Q: What does DFT-r2SCAN give for Ni₄As₃Te₂ in #160?
A: The volume is 17.7 Å³/atom.

Q: What does DFT-r2SCAN give for hexagonal Mg₂Ni?
A: The volume is 16.7 Å³/atom.
Experimentally, Mg2Ni (P6222) has a volume of 17.25 Å³/atom (diffraction).

Q: What does DFT-r2SCAN give for PaPt₃Ge in #129?
A: The volume is 18.5 Å³/atom.

Q: What does HSE06+D3 give for Tl₂AlSe₂Br in #67?
A: The volume is 30.1 Å³/atom.

Task: estimate the r2SCAN+rVV10 result for TlLuTe₂ in #164.
Answer: volume 33.5 Å³/atom

Task: estimate the DFT-PBE result for KAlSi in #129.
Answer: volume 25.4 Å³/atom

Q: What does DFT-r2SCAN give for Li₂Al₃SbO₈ in #166?
A: The volume is 9.7 Å³/atom.

Task: estimate the DFT-r2SCAN result for Na₂ThP₂ in #166.
Answer: volume 25.3 Å³/atom

Q: What does r2SCAN+D4 give for GeS in #36?
A: The volume is 21.6 Å³/atom.
Experimentally, GeS (Pnma) has a volume of 20.48 Å³/atom (diffraction).

Task: estimate the DFT-r2SCAN result for IrSi₂ in #225.
Answer: volume 15.2 Å³/atom

Q: What does r2SCAN+rVV10 give for RbKI₂ in #225?
A: The volume is 40.0 Å³/atom.

Q: What does DFT-r2SCAN give for Au5Sn in P-62m?
A: The volume is 18.4 Å³/atom.
As measured, Au5Sn (R32) has a volume of 17.88 Å³/atom (diffraction).

Q: What does DFT-HSE06 give for ZnBeTe₂ in #31?
A: The volume is 25.5 Å³/atom.

Q: What does DFT-r2SCAN give for PtGaSi in #166?
A: The volume is 16.6 Å³/atom.

Task: estimate the DFT-r2SCAN result for PbGe(BO₃)₂ in #148.
Answer: volume 11.0 Å³/atom

Task: estimate the r2SCAN+U result for RbFeO₂ in #227.
Answer: volume 19.1 Å³/atom
When RbFeO2 (Pbca) is measured, the volume is 16.86 Å³/atom (298 K, diffraction).

Task: estimate the DFT-r2SCAN result for ZrCo₂Si₂ in #139.
Answer: volume 13.3 Å³/atom

Task: estimate the optB86b-vdW result for GaSbO4 in Cmmm.
Answer: volume 11.1 Å³/atom

Task: estimate the r2SCAN+rVV10 result for zinc-blende GeSi in F-43m.
Answer: volume 21.2 Å³/atom

Task: estimate the r2SCAN+rVV10 result for MgI₂ in #164.
Answer: volume 40.8 Å³/atom

Task: estimate the r2SCAN+rVV10 result for Ca₂Sb in #139.
Answer: volume 31.2 Å³/atom
In the lab, Ca2Sb (I4mm) shows a volume of 30.04 Å³/atom (diffraction).

Task: estimate the r2SCAN+rVV10 result for Tl₂TaOF₅ in #8.
Answer: volume 16.3 Å³/atom

Q: What does DFT-r2SCAN give for CaHf3Pd2 in P4/mmm (no spin)?
A: The volume is 20.9 Å³/atom.

Q: What does DFT-r2SCAN give for HfPd2Au in Pmmn?
A: The volume is 16.5 Å³/atom.

Task: estimate the r2SCAN+rVV10 result for K₂ZnH₄ in #11.
Answer: volume 17.1 Å³/atom

Q: What does r2SCAN+rVV10 give for PtInCl₇ in #21?
A: The volume is 28.7 Å³/atom.

Q: What does DFT-r2SCAN give for Mg3NiSi2 in Pmn21?
A: The volume is 16.4 Å³/atom.

Task: estimate the r2SCAN+rVV10 result for RbMgCl3 in P63/mmc.
Answer: volume 25.7 Å³/atom

Task: estimate the r2SCAN+rVV10 result for TaRuH in Pmma.
Answer: volume 11.0 Å³/atom

Task: estimate the r2SCAN+rVV10 result for BaSrSb in I4/mmm.
Answer: volume 40.2 Å³/atom

Q: What does DFT-r2SCAN give for Sc₂SnC MAX phase?
A: The volume is 18.2 Å³/atom.

Task: estimate the DFT-r2SCAN result for LiNbB₂O₆ in #4.
Answer: volume 12.5 Å³/atom